Computed values

We ran PBE+D3(BJ) on Sn5S7Se3 (Cm) and found that its cell parameter a is 13.42 Å, its cell length b is 3.722 Å, its c-axis lattice parameter is 14.14 Å, its calculated density is 4.972 g/cm^3, its average nearest-neighbor distance is 2.608 Å and its conventional unit cell angle β is 94.08 deg.
We ran LDA on the (11-20) surface of 2H-CuInO2 (P63/mmc) (t_film = 4.9 Å) and found that its theoretical bandgap is 0.34 eV.
We ran HSE06@PBE on a sheet of PtP2SnSe6 (C2) (1 layer) and found that its valence band maximum below the vacuum level is 5.87 eV.
When a nanosheet of BiSbTe3 (R3m) (2L) is calculated with PBE+D3(BJ), the cleaving energy is 0.47 J m⁻².
When Na2TaNbO6 (P4/m) is calculated with MACE-MPA-0 (machine-learned potential), the E_form is -2.69 eV atom⁻¹.
When the (110) surface of TiAuCu2 (P4/mmm) (t_film = 6.7 Å) is calculated with PBEsol, the theoretical bandgap is 0.00 eV.
When N substituting for O in antifluorite K2O (Fm-3m) (1 in 8) is calculated with r²SCAN, the net spin magnetic moment per cell is 1.002 Bohr magnetons.
When Sc on the Nb site in NbMoSe3Te (P3m1) (1 out of 4) is calculated with rev-vdW-DF2 (remark: doubtful: the average over energy may be far from the value at the Fermi level itself, and can even change the other way), the DOS within ~0.4 eV of EF is 0.405 states/eV per atom.
When CaCu2O2 (I41/amd) is calculated with r²SCAN, the effective mass of electrons is 0.26 m_0.
We ran r²SCAN on Sb on the Si site (site 5 of 6) in Si3CGe2 (P3m1) (16.7% Sb doping) and found that its cell parameter a is 3.772 Å, its mean distance between the dopant and its 4 nearest neighbours is 2.352 Å and its relative change in mean atomic volume is 7.972 %.
We ran PBE on a neutral Ti vacancy (site 2 of 3) in HfTi6N7 (P-1) (28-atom cell, μi = μi(pure element)) and found that its formation energy is 3.13 eV.
When Ag3Cd (P63/mmc) is calculated with r²SCAN (remark: doubtful), the DOS within ~0.4 eV of EF is 0.340 states/eV per atom.
We ran PBE on a nanosheet of HfSTe (P3m1) (number of layers: 1) and found that its workfunction is 4.80 eV.
We ran PBEsol on a sheet of GeSb2STe3 (remark: doubtful) and found that its valence band maximum below the vacuum level is 4.36 eV.
When a nanosheet of FeS (P4/nmm) (2L) is calculated with r²SCAN+rVV10 (remark: doubtful), the DOS within ~0.2 eV of EF is 0.441 states/eV per atom.
When the (111) surface of fcc Ni (t_film = 12.2 Å) is calculated with LDA (VWN) (remark: doubtful: it includes the strain energy of another functional's geometry), the E_surf is 2.49 J m⁻². Experiment gives Ni (Fm-3m) a mean surface energy of 1.86 J/m².
We ran PBE on a neutral Hf vacancy in HfZrO4 (Cmmm) (calculated in a cell of 24 atoms) and found that its largest atomic spin magnetic moment is 0.629 Bohr magnetons.
When the (100) surface of PtNiSi2 (Pmn21) (3.5 Å film) is calculated with PBEsol, the workfunction is 4.68 eV.
We ran LDA on the (001) surface of Ni3Ga2Sn2 (C2/m) (4.9 Å film) and found that its DOS within ~0.2 eV of EF is 0.664 states/eV per atom.
When Na4IrO4 (I4/m) is calculated with PBEsol, the cell parameter a is 7.091 Å, the c-axis lattice parameter is 4.700 Å, the calculated density is 4.892 g/cm^3 and the average nearest-neighbor distance is 2.083 Å. When it is measured, a = 7.184, c = 4.725 Å (tetragonal, 300 K, powder XRD).
We ran rev-vdW-DF2 on a sheet of PbSnSe3 (P3m1) (1 layer) and found that its DOS within ~0.2 eV of EF is 0.354 states/eV per atom.
When the (100) surface of Ru2GeSi (P21) (t_film = 4.8 Å) is calculated with PBE, the workfunction is 4.53 eV.
When the (001) surface of orthorhombic Bi2Se3 (t_film = 17.1 Å) is calculated with vdW-DF2, the valence band maximum below the vacuum level is 5.46 eV.
We ran PBEsol on the (001) surface of rock-salt ZrN (t_film = 11.5 Å) (remark: doubtful: it includes the strain energy of another functional's geometry) and found that its E_surf is 1.65 J m⁻².